First-principles data

SrCaSn (space group Pnma)
functional: DFT-r2SCAN
bulk modulus: 32 GPa

ScCr2Si2 (space group I4/mmm)
functional: DFT-r2SCAN
bulk modulus: 106 GPa

TbMo2Fe10 (space group Immm)
functional: DFT-r2SCAN
bulk modulus: 159 GPa

MgCuAl4 (space group Cmcm)
functional: DFT-r2SCAN
bulk modulus: 85 GPa

Fe3ScO6 (space group Ia-3)
functional: r²SCAN+U
bulk modulus: 198 GPa

Sc(H2PO4)3 (space group R3c)
functional: r²SCAN+rVV10
bulk modulus: 21 GPa

Zr6Ta2NbC2N7 (space group R3m)
functional: DFT-r2SCAN
bulk modulus: 281 GPa

IrTaO4 (space group I41md)
functional: DFT-r2SCAN
bulk modulus: 265 GPa

LiSc2CuGaH (space group P4/nmm)
functional: DFT-r2SCAN
bulk modulus: 69 GPa

CoSi (space group P21/c)
functional: DFT-r2SCAN
bulk modulus: 237 GPa
experimental value: CoSi (P213): bulk modulus = 207 GPa

TeO2 (space group P42/mnm)
functional: r²SCAN+rVV10
bulk modulus: 164 GPa
experimental value: TeO2 (tetragonal, P41212): bulk modulus = 46.75 GPa (298 K, isothermal, Hill average from single-crystal constants, ultrasonic pulse)

Ca2SiO4 (space group Pbam)
functional: DFT-r2SCAN
bulk modulus: 154 GPa
experimental value: Ca2SiO4 (P21/c): bulk modulus = 103 GPa (powder)

Nb3Te (space group Pm-3n)
functional: DFT-r2SCAN
bulk modulus: 177 GPa

Y2Cu2O5 (space group I41/amd)
functional: r²SCAN+U
bulk modulus: 145 GPa

Ca4Y2Mn3Al9 (space group P-3m1)
functional: DFT-r2SCAN
bulk modulus: 64 GPa

Mn20Al3C6 (space group Fm-3m)
functional: DFT-r2SCAN
bulk modulus: 120 GPa